DFT results

We ran r²SCAN+U+rVV10 on VSrCs$_2$I$_6$ in Fm-3m, cubic and found that its average volume per atom is 43.7 Å³ per atom.
We ran r²SCAN+U+rVV10 on NiCl2F2 in P4/mbm and found that its average volume per atom is 16.8 Å³ per atom.
When K2VSeS2 in P-1 is calculated with r²SCAN+rVV10, the average volume per atom is 27.9 Å³ per atom.
When ScFe$_2$Ba$_3$O$_8$ in P2/c, monoclinic is calculated with r²SCAN+U, the average volume per atom is 15.7 Å³ per atom.
When BiAg$_5$Sc$_6$ in Immm, orthorhombic is calculated with r²SCAN, the average volume per atom is 20.8 Å³ per atom.
When PuTl$_2$RbI$_6$ in R3, rhombohedral is calculated with r²SCAN+U, the average volume per atom is 50.0 Å³ per atom.
When PaKTeO$_6$ in P-31c, trigonal is calculated with r²SCAN, the average volume per atom is 17.3 Å³ per atom.
We ran r²SCAN+rVV10 on CaNaRb2Br5 in Cmc21 and found that its average volume per atom is 33.4 Å³ per atom.
When Al$_5$CoZr in P4/mmm, tetragonal is calculated with r²SCAN, the average volume per atom is 15.9 Å³ per atom.
When Pd$_6$VTa in P4/mmm, tetragonal is calculated with r²SCAN, the average volume per atom is 15.1 Å³ per atom.
When Ag$_7$Sr$_2$ in Cmcm, orthorhombic is calculated with r²SCAN, the average volume per atom is 21.9 Å³ per atom.
When Ir$_5$MnSc$_2$B$_2$ in P4/mbm, tetragonal is calculated with r²SCAN, the average volume per atom is 13.4 Å³ per atom.
When MoW$_2$YO$_8$ in P2/c, monoclinic is calculated with r²SCAN+U, the average volume per atom is 12.3 Å³ per atom.
We ran r²SCAN on NbMo2Ge6 in C222 and found that its average volume per atom is 15.4 Å³ per atom.
We ran r²SCAN+rVV10 on Ac$_2$Sr$_2$S$_5$ in Cmce, orthorhombic and found that its average volume per atom is 26.7 Å³ per atom.
We ran r²SCAN on ZnCa$_2$SrBa in P4/mmm, tetragonal and found that its average volume per atom is 45.4 Å³ per atom.
When Zr3Fe3N in Fd-3m is calculated with r²SCAN, the average volume per atom is 15.0 Å³ per atom.
When Ni$_3$La$_2$Si$_5$ in Ibam, orthorhombic is calculated with r²SCAN, the average volume per atom is 16.3 Å³ per atom.
When PdPtSb6 in C2/m is calculated with r²SCAN+rVV10, the average volume per atom is 26.5 Å³ per atom.
We ran r²SCAN on OsCd$_2$K$_3$O$_6$ in C2/m, monoclinic and found that its average volume per atom is 14.4 Å³ per atom.
We ran r²SCAN on TiZr$_3$N in Pm-3m, cubic and found that its average volume per atom is 18.3 Å³ per atom.
We ran r²SCAN+rVV10 on IrAg$_3$Br$_2$Cl$_6$ in C2/m, monoclinic and found that its average volume per atom is 23.2 Å³ per atom.
When GaZnHfMg in Pmmm, orthorhombic is calculated with r²SCAN, the average volume per atom is 17.3 Å³ per atom.
We ran r²SCAN+U on AgCoS$_2$O$_8$ in P-1, triclinic and found that its average volume per atom is 11.6 Å³ per atom.
When MoSr$_3$NaO$_6$ in C2/c, monoclinic is calculated with r²SCAN+U, the average volume per atom is 14.3 Å³ per atom.
We ran r²SCAN on V$_3$Ti$_4$ in P2$_1$/m, monoclinic and found that its average volume per atom is 16.2 Å³ per atom.
We ran r²SCAN on ordered Hf$_{0.5}$Zr$_{0.5}$AuGa in P-6m2, hexagonal and found that its average volume per atom is 18.3 Å³ per atom.
When Ni$_3$Mn in Cmmm, orthorhombic is calculated with r²SCAN, the average volume per atom is 11.3 Å³ per atom. Experiment gives Ni3Mn (Pm-3m) a volume of 11.60 Å³/atom (diffraction).
When CrNaRb$_2$OF$_5$ in Fmm2, orthorhombic is calculated with r²SCAN+U, the average volume per atom is 14.7 Å³ per atom.
We ran r²SCAN on SrIr3Si2 in Imma and found that its average volume per atom is 16.6 Å³ per atom.
When Pd$_3$YGe$_2$ in C2/m, monoclinic is calculated with r²SCAN, the average volume per atom is 17.5 Å³ per atom.
We ran r²SCAN on Ga$_2$Au$_3$Ca$_3$ in Cmcm, orthorhombic and found that its average volume per atom is 22.6 Å³ per atom.